KNdW2O8 (C2/m): theory against experiment

Volume: calculated: r²SCAN 13.96 Å³/atom; HSE 13.99 Å³/atom | experiment: 13.91 Å³/atom (diffraction)